DFT results

PbTiO₂Te (I4mm), under 20 GPa / DFT-r2SCAN / density of states within about 0.2 eV of the Fermi level: 0.200 states/eV per atom
NiBi2Te4, sheet / WC / theoretical band gap: 0.00 eV
ZrCl₄ (P2/c), -1.2% [100] uniaxial strain / PET-MAD-S 1.6+D3(BJ) (machine-learned potential) / energy relative to the unstrained cell: 0.229 meV/atom / uniaxial stress, positive in tension: -0.225 GPa
elpasolite Cs2LiYCl6 (Fm-3m), +2% uniaxial strain along [110], other dimensions held / optB88-vdW (remark: doubtful) / hole mass (harmonic mean over directions): 1.608 m_e
CdCl₂, 2D sheet / DFT-r2SCAN / electron affinity: 3.70 eV
PbCO₃ (Pnma) / DFT-PBE / volume: 15.5 Å³ per atom [observed: volume = 13.50 Å³/atom (diffraction)]
stannite-type Cu₂ZnGeS₄ / DFT-PBEsol / theoretical smallest direct gap: 0.420 eV [observed: band gap = 2.25 eV (stannite, 300 K, direct)]
Cs2SbCl6 (I41/amd) / DFT-PBEsol / volume: 30.6 Å³ per atom
Hf₃ZrS₈ (P2/m) / WC / hole mass (harmonic mean over directions): 0.619 m_e
CdGa₂HfO₆ (P-3m1) / PBE+D3(BJ) / density: 7.318 g/cm³ / mean distance to the nearest neighbour: 1.980 Å / lattice constant a: 3.441 Å / lattice constant c: 11.65 Å / mean distance from the Hf site to its 6 nearest neighbours: 2.135 Å
Li8VO6 (R-3), +1.5% biaxial strain in the (0001) plane / DFT-PBE / largest spin moment on one atom: 1.069 μB
B4N3P (Imm2) / DFT (LDA) / mean electron mass: 0.32 electron masses
Ga2O2Se (I4/mmm) / AM05 / volume: 13.5 Å³ per atom
ZrSe₂ (P-3m1) / DFT (LDA) / volume: 23.8 Å³ per atom
NaGa₄ (I4/mmm), +1% [001] uniaxial strain / DFT-r2SCAN / density of states within about 0.2 eV of the Fermi level: 0.180 states/eV per atom / energy relative to the unstrained cell: 0.784 meV/atom / uniaxial stress, positive in tension: 1.243 GPa
CdZnGe₄O₁₀ (Amm2), ε_biax = -2.4% in the (001) plane, all other strains zero / DFT-PBEsol / mean distance to the nearest neighbour: 1.860 Å / shortest distance from Zn to its first shell of neighbours: 1.921 Å / longest distance from Zn to its first shell of neighbours: 2.263 Å
SnGeO₂ (Cm) / rev-vdW-DF2 / hole mass (harmonic mean over directions): 1.093 m_e
WMoN₂ (P-3m1) / MACE-MPA-0 (machine-learned potential) / bulk modulus: 451 GPa
Ca2HfSnO6 (Amm2) / BLYP / volume: 14.6 Å³ per atom
TaSiC₂ (P-4m2) / PET-OMat-S (machine-learned potential) (remark: without LO-TO splitting) / top optical phonon: 711 cm⁻¹
Fe4N (Pm-3m), no spin / LAK / volume: 10.0 Å³ per atom [observed: Fe4N (P-43m): volume = 10.89 Å³/atom (diffraction)]
PdP2 (C2/c) / HSEsol / theoretical band gap: 0.90 eV [observed: band gap = 0.65 eV]
Na2BiSbO6 (R3), -0.5% biaxial strain in the (0001) plane / SCAN / energy relative to the unstrained cell: 0.637 meV/atom / mean in-plane stress, positive in tension: -1.406 GPa
KMgNiO6I (P312), +1.2% biaxial strain in the (0001) plane / DFT-PBEsol / mean electron mass: 0.74 electron masses